DFT results

| formula | symmetry | system | method | calculated least direct gap [eV] | experiment |
|---|---|---|---|---|---|
| K2CuNbS4 | Fddd, #70 | - | GGA-PBE | 2.17 | - |
| vacancy-ordered double perovskite Rb2TeBr6 | Fm-3m | - | vdW-DF-cx | 2.13 | - |
| rock-salt SrTe | Fm-3m, #225 | - | vdW-DF-cx | 2.41 | smallest direct gap = 3.6 eV (optical spectroscopy) |
| alunite (KAl3(SO4)2(OH)6) | - | - | HSE06+D3 | 8.45 | - |
| CaZn2N2 | P-3m1, #164 | r2SCAN-optimized structure | HSE | 1.89 | band gap = 1.9 eV (crystalline CaZn2N2, powder, 300 K, optical absorption) |
| wurtzite CdSe | P63mc | on the r2SCAN+rVV10 structure | LAK | 1.47 | band gap = 1.74 eV (α, 298 K) |
| Tl3VS4 | I-43m | - | HSE06+D3 | 2.73 | band gap = 1.76 eV (cubic, photoconductivity) |
| YbPO4 | I41/amd | - | r2SCANh | 3.21 | - |